Within PET-OMat-S (machine-learned potential), CoRh in P6$_{3}$/mmc, hexagonal is found to have a VRH shear modulus G of 101.8 GPa, an isotropic Young's modulus in the Voigt–Reuss–Hill (VRH) scheme of 243.3 GPa, a second-order elastic constant C$_{11}$ of 286.2 GPa, a second-order elastic constant C$_{12}$ of 65.87 GPa, a second-order elastic constant C$_{13}$ of 45.27 GPa and a second-order elastic constant C$_{33}$ of 309.3 GPa.
β-Ga$_{2}$O$_{3}$ in C2/m, monoclinic was studied in PET-OMAD-S (machine-learned potential), where its VRH shear modulus G equals 73.14 GPa and its isotropic Young's modulus in the Voigt–Reuss–Hill (VRH) scheme equals 191.2 GPa. As measured, it has a shear modulus of 88 GPa (β, Voigt average from measured single-crystal stiffnesses) and a Young's modulus of 261 GPa (β, single crystal, nanomechanical resonators).
Within PET-MAD-S 1.6 (machine-learned potential), Ba2SeS3 in P1 is found to have a VRH shear modulus G of 13.09 GPa, an isotropic Young's modulus in the Voigt–Reuss–Hill (VRH) scheme of 34.85 GPa, a highest Γ-point phonon frequency of the simulation cell of 474.9 cm^-1, a mixing enthalpy with respect to C2/c BaS$_{2}$ and C2/c BaSe$_{2}$ of 11.56 meV/atom, a Poisson's ratio from the Hill-averaged bulk and shear moduli of 0.331 and a longitudinal acoustic velocity (polycrystalline average) of 3.582 km/s.
Cd$_{5}$S$_{4}$Te in R3m, rhombohedral was studied in GGA-PBEsol, where its VRH shear modulus G equals 13.63 GPa, its isotropic Young's modulus in the Voigt–Reuss–Hill (VRH) scheme equals 37.83 GPa, its second-order elastic constant C$_{11}$ equals 77.71 GPa, its second-order elastic constant C$_{12}$ equals 49.77 GPa, its second-order elastic constant C$_{13}$ equals 39.69 GPa and its second-order elastic constant C$_{33}$ equals 89.46 GPa.
W$_{2}$VSi$_{4}$Ge$_{2}$ in Cm, monoclinic was studied in MACE-MPA-0 (machine-learned potential), where its VRH shear modulus G equals 153.6 GPa, its isotropic Young's modulus in the Voigt–Reuss–Hill (VRH) scheme equals 371.5 GPa, its highest Γ-point phonon frequency of the simulation cell equals 368.6 cm^-1, its mixing enthalpy with respect to C2/m VW$_{2}$Si$_{6}$ and C2/m VW$_{2}$Ge$_{6}$ equals 12.41 meV/atom, its Poisson's ratio from the Hill-averaged bulk and shear moduli equals 0.209 and its longitudinal acoustic velocity (polycrystalline average) equals 6.812 km/s.
Within PET-MAD-S 1.6 (machine-learned potential), TaNbGeSe in P1 is found to have a VRH shear modulus G of 95.50 GPa, an isotropic Young's modulus in the Voigt–Reuss–Hill (VRH) scheme of 239.0 GPa, a highest Γ-point phonon frequency of the simulation cell of 298.9 cm^-1 and a mixing enthalpy with respect to Imm2 Nb$_{2}$GeSe and Imm2 Ta$_{2}$GeSe of -2.723 meV/atom.
Within PET-OMat-S (machine-learned potential), NiFe$_{4}$ in I4/m, tetragonal is found to have a VRH shear modulus G of 62.89 GPa, an isotropic Young's modulus in the Voigt–Reuss–Hill (VRH) scheme of 166.6 GPa, a second-order elastic constant C$_{11}$ of 242.8 GPa, a second-order elastic constant C$_{12}$ of 82.95 GPa, a second-order elastic constant C$_{13}$ of 145.1 GPa and a second-order elastic constant C$_{33}$ of 194.4 GPa.
Within PET-OMAD-S (machine-learned potential), SnSiGe$_{2}$ in Cm, monoclinic is found to have a VRH shear modulus G of 24.53 GPa, an isotropic Young's modulus in the Voigt–Reuss–Hill (VRH) scheme of 64.24 GPa, a mixing enthalpy with respect to Fmm2 SnSi$_{3}$ and Fmm2 SnGe$_{3}$ of 5.121 meV/atom, a Poisson's ratio from the Hill-averaged bulk and shear moduli of 0.310, a calculated Vickers hardness (empirical relation) of 3.703 GPa and a longitudinal acoustic velocity (polycrystalline average) of 4.376 km/s.
Within MACE-MPA-0 (machine-learned potential), InCdScO$_{4}$ in R3m, rhombohedral is found to have a VRH shear modulus G of 34.98 GPa, an isotropic Young's modulus in the Voigt–Reuss–Hill (VRH) scheme of 96.17 GPa, a second-order elastic constant C$_{11}$ of 192.0 GPa, a second-order elastic constant C$_{12}$ of 119.5 GPa, a second-order elastic constant C$_{13}$ of 80.62 GPa and a second-order elastic constant C$_{33}$ of 205.3 GPa.
TaHf$_{2}$Si$_{9}$C$_{12}$ in P31m, trigonal was studied in PET-OMat-S (machine-learned potential), where its VRH shear modulus G equals 90.41 GPa, its isotropic Young's modulus in the Voigt–Reuss–Hill (VRH) scheme equals 233.2 GPa, its highest Γ-point phonon frequency of the simulation cell equals 847.3 cm^-1 and its mixing enthalpy with respect to P3m1 TaSi$_{3}$C$_{4}$ and P3m1 HfSi$_{3}$C$_{4}$ equals -9.862 meV/atom.
Within PET-OMat-S (machine-learned potential), AlCuAg$_{2}$ in P3m1, trigonal is found to have a VRH shear modulus G of 32.52 GPa, an isotropic Young's modulus in the Voigt–Reuss–Hill (VRH) scheme of 87.89 GPa, a second-order elastic constant C$_{11}$ of 135.0 GPa, a second-order elastic constant C$_{12}$ of 79.47 GPa, a second-order elastic constant C$_{13}$ of 73.24 GPa and a second-order elastic constant C$_{33}$ of 166.8 GPa.
Ga$_{3}$Co$_{2}$Ir in P4/mmm, tetragonal was studied in PET-OMat-S (machine-learned potential), where its VRH shear modulus G equals 69.36 GPa, its isotropic Young's modulus in the Voigt–Reuss–Hill (VRH) scheme equals 184.6 GPa, its second-order elastic constant C$_{11}$ equals 248.4 GPa, its second-order elastic constant C$_{12}$ equals 156.2 GPa, its second-order elastic constant C$_{13}$ equals 140.8 GPa and its second-order elastic constant C$_{33}$ equals 264.2 GPa.
Within SevenNet-0 (machine-learned potential), GaGdO$_{3}$ in C2/m, monoclinic is found to have a VRH shear modulus G of 40.02 GPa, an isotropic Young's modulus in the Voigt–Reuss–Hill (VRH) scheme of 109.4 GPa, a Poisson's ratio from the Hill-averaged bulk and shear moduli of 0.367, a longitudinal acoustic velocity (polycrystalline average) of 5.421 km/s, a polycrystalline transverse sound velocity of 2.487 km/s and a Debye temperature from elastic constants of 345.3 K.
B$_{6}$N$_{3}$As$_{2}$P in P31m, trigonal was studied in PET-OMat-S (machine-learned potential), where its VRH shear modulus G equals 116.0 GPa, its isotropic Young's modulus in the Voigt–Reuss–Hill (VRH) scheme equals 288.5 GPa, its highest Γ-point phonon frequency of the simulation cell equals 926.0 cm^-1, its mixing enthalpy with respect to P3m1 B$_{2}$NP and P3m1 B$_{2}$NAs equals 0.118 meV/atom, its Poisson's ratio from the Hill-averaged bulk and shear moduli equals 0.243 and its calculated Vickers hardness (empirical relation) equals 17.52 GPa.
Within MACE-MPA-0 (machine-learned potential), MoSiC$_{2}$ in R3m, rhombohedral is found to have a VRH shear modulus G of 83.46 GPa, an isotropic Young's modulus in the Voigt–Reuss–Hill (VRH) scheme of 214.2 GPa, a second-order elastic constant C$_{11}$ of 291.0 GPa, a second-order elastic constant C$_{12}$ of 76.96 GPa, a second-order elastic constant C$_{13}$ of 113.1 GPa and a second-order elastic constant C$_{33}$ of 297.2 GPa.
Within GGA-PBE, Si7Ge in P-43m is found to have a VRH shear modulus G of 60.32 GPa, an isotropic Young's modulus in the Voigt–Reuss–Hill (VRH) scheme of 146.4 GPa, an enthalpy of mixing ΔH$_{mix}$ with respect to pure Fd$\bar{3}$m silicon and Fd$\bar{3}$m germanium of 9.554 meV/atom, a Poisson's ratio from the Hill-averaged bulk and shear moduli of 0.214, a calculated Vickers hardness (empirical relation) of 9.108 GPa and a longitudinal acoustic velocity (polycrystalline average) of 7.869 km/s.
Ni$_{2}$Pd$_{3}$VSiGe$_{2}$ in Pm, monoclinic was studied in SevenNet-l3i5 (machine-learned potential), where its VRH shear modulus G equals 39.75 GPa, its isotropic Young's modulus in the Voigt–Reuss–Hill (VRH) scheme equals 110.9 GPa, its highest Γ-point phonon frequency of the simulation cell equals 338.1 cm^-1, its mixing enthalpy with respect to Amm2 VPd$_{3}$Ni$_{2}$Si$_{3}$ and Amm2 VPd$_{3}$Ni$_{2}$Ge$_{3}$ equals -3.093 meV/atom, its Poisson's ratio from the Hill-averaged bulk and shear moduli equals 0.395 and its longitudinal acoustic velocity (polycrystalline average) equals 5.109 km/s.
cubic perovskite SnCaO$_{3}$ in Pm$\bar{3}$m, cubic was studied in r²SCAN+D3(BJ), where its VRH shear modulus G equals 95.78 GPa, its isotropic Young's modulus in the Voigt–Reuss–Hill (VRH) scheme equals 243.7 GPa, its second-order elastic constant C$_{11}$ equals 347.1 GPa, its second-order elastic constant C$_{12}$ equals 93.73 GPa, its second-order elastic constant C$_{44}$ equals 79.35 GPa and its Poisson's ratio from the Hill-averaged bulk and shear moduli equals 0.272. In the lab, SnCaO3 (Pnma) shows a shear modulus of 89.3 GPa (powder, ultrasonic interferometry).
Ru$_{3}$CoAl$_{4}$ in Im$\bar{3}$m, cubic was studied in r²SCAN, where its VRH shear modulus G equals 118.4 GPa, its isotropic Young's modulus in the Voigt–Reuss–Hill (VRH) scheme equals 299.8 GPa, its mixing enthalpy with respect to Pm$\bar{3}$m AlRu and Pm$\bar{3}$m AlCo equals 0.890 meV/atom, its Poisson's ratio from the Hill-averaged bulk and shear moduli equals 0.266, its longitudinal acoustic velocity (polycrystalline average) equals 6.995 km/s and its polycrystalline transverse sound velocity equals 3.949 km/s.
Cd2TiSnO6 in R3 was studied in MACE-MPA-0 (machine-learned potential), where its VRH shear modulus G equals 39.32 GPa, its isotropic Young's modulus in the Voigt–Reuss–Hill (VRH) scheme equals 107.5 GPa, its second-order elastic constant C$_{11}$ equals 246.5 GPa, its second-order elastic constant C$_{12}$ equals 126.1 GPa, its second-order elastic constant C$_{13}$ equals 85.62 GPa and its second-order elastic constant C$_{33}$ equals 167.4 GPa.
Within GFN1-xTB (tight binding), Ga$_{4}$InAlP$_{4}$As$_{2}$ in Cm, monoclinic is found to have a VRH shear modulus G of 33.97 GPa, an isotropic Young's modulus in the Voigt–Reuss–Hill (VRH) scheme of 87.37 GPa, a highest Γ-point phonon frequency of the simulation cell of 387.7 cm^-1 and a mixing enthalpy with respect to Imm2 InGa$_{2}$P$_{2}$As and Imm2 AlGa$_{2}$P$_{2}$As of -28.57 meV/atom.
Bi$_{3}$AlGa$_{2}$ in I$\bar{4}$m2, tetragonal was studied in GGA-PBEsol, where its VRH shear modulus G equals 21.06 GPa, its isotropic Young's modulus in the Voigt–Reuss–Hill (VRH) scheme equals 54.33 GPa, its second-order elastic constant C$_{11}$ equals 73.97 GPa, its second-order elastic constant C$_{12}$ equals 22.30 GPa, its second-order elastic constant C$_{13}$ equals 33.19 GPa and its second-order elastic constant C$_{33}$ equals 62.42 GPa.
Within EAM (force field), Al$_{2}$AgNi in C2/m, monoclinic (remark: doubtful: it relaxed to a cell whose proportions differ from the given one's by over 8%) is found to have a VRH shear modulus G of 39.53 GPa, an isotropic Young's modulus in the Voigt–Reuss–Hill (VRH) scheme of 106.8 GPa, a Poisson's ratio from the Hill-averaged bulk and shear moduli of 0.351, a longitudinal acoustic velocity (polycrystalline average) of 5.400 km/s, a polycrystalline transverse sound velocity of 2.584 km/s and a Debye temperature from elastic constants of 347.3 K.
In5P3As2 in R3m was studied in PET-OMat-S (machine-learned potential), where its VRH shear modulus G equals 28.90 GPa, its isotropic Young's modulus in the Voigt–Reuss–Hill (VRH) scheme equals 73.42 GPa, its second-order elastic constant C$_{11}$ equals 97.63 GPa, its second-order elastic constant C$_{12}$ equals 34.53 GPa, its second-order elastic constant C$_{13}$ equals 27.50 GPa and its second-order elastic constant C$_{33}$ equals 105.1 GPa.
AlAs5GaIn3 in #8 was studied in PET-OMAD-S+D3(BJ) (machine-learned potential), where its VRH shear modulus G equals 27.81 GPa, its isotropic Young's modulus in the Voigt–Reuss–Hill (VRH) scheme equals 72.74 GPa, its highest Γ-point phonon frequency of the simulation cell equals 348.8 cm^-1, its mixing enthalpy with respect to Imm2 In$_{3}$Ga$_{2}$As$_{5}$ and Imm2 In$_{3}$Al$_{2}$As$_{5}$ equals 0.161 meV/atom, its Poisson's ratio from the Hill-averaged bulk and shear moduli equals 0.308 and its calculated Vickers hardness (empirical relation) equals 4.199 GPa.
CoFeB$_{2}$ in Pmn2$_{1}$, orthorhombic was studied in PET-OMat-S (machine-learned potential), where its VRH shear modulus G equals 139.4 GPa and its isotropic Young's modulus in the Voigt–Reuss–Hill (VRH) scheme equals 357.9 GPa.
Within MEAM (force field), Co2Cu3 in Immm is found to have a VRH shear modulus G of 65.68 GPa and an isotropic Young's modulus in the Voigt–Reuss–Hill (VRH) scheme of 173.8 GPa.
Within SevenNet-0 (machine-learned potential), AgLiCO$_{3}$ in P2$_{1}$, monoclinic is found to have a VRH shear modulus G of 13.60 GPa, an isotropic Young's modulus in the Voigt–Reuss–Hill (VRH) scheme of 35.61 GPa, a highest Γ-point phonon frequency of the simulation cell of 1515 cm^-1, a Poisson's ratio from the Hill-averaged bulk and shear moduli of 0.309, a longitudinal acoustic velocity (polycrystalline average) of 3.531 km/s and a polycrystalline transverse sound velocity of 1.857 km/s.
Within Stillinger-Weber (force field), ZnHgSeTe in R3m, rhombohedral is found to have a VRH shear modulus G of 19.55 GPa, an isotropic Young's modulus in the Voigt–Reuss–Hill (VRH) scheme of 52.57 GPa, a second-order elastic constant C$_{11}$ of 79.55 GPa, a second-order elastic constant C$_{12}$ of 42.25 GPa, a second-order elastic constant C$_{13}$ of 42.74 GPa and a second-order elastic constant C$_{33}$ of 94.40 GPa.
W$_{6}$C$_{5}$ in C2/m, monoclinic was studied in PET-OMat-S (machine-learned potential), where its VRH shear modulus G equals 172.9 GPa, its isotropic Young's modulus in the Voigt–Reuss–Hill (VRH) scheme equals 445.2 GPa, its Poisson's ratio from the Hill-averaged bulk and shear moduli equals 0.287, its longitudinal acoustic velocity (polycrystalline average) equals 6.036 km/s, its polycrystalline transverse sound velocity equals 3.298 km/s and its Debye temperature from elastic constants equals 491.7 K.
Al$_{2}$In$_{2}$As$_{3}$Sb in Pm, monoclinic was studied in GGA-PBEsol (remark: doubtful), where its VRH shear modulus G equals 28.02 GPa, its isotropic Young's modulus in the Voigt–Reuss–Hill (VRH) scheme equals 72.35 GPa, its Poisson's ratio from the Hill-averaged bulk and shear moduli equals 0.291, its calculated Vickers hardness (empirical relation) equals 4.232 GPa, its longitudinal acoustic velocity (polycrystalline average) equals 4.408 km/s and its polycrystalline transverse sound velocity equals 2.394 km/s.
SnTiS$_{4}$ in Imma, orthorhombic was studied in GGA-PBEsol, where its VRH shear modulus G equals 25.65 GPa, its isotropic Young's modulus in the Voigt–Reuss–Hill (VRH) scheme equals 63.99 GPa, its Poisson's ratio from the Hill-averaged bulk and shear moduli equals 0.247, its longitudinal acoustic velocity (polycrystalline average) equals 4.454 km/s, its polycrystalline transverse sound velocity equals 2.581 km/s and its Debye temperature from elastic constants equals 308.2 K.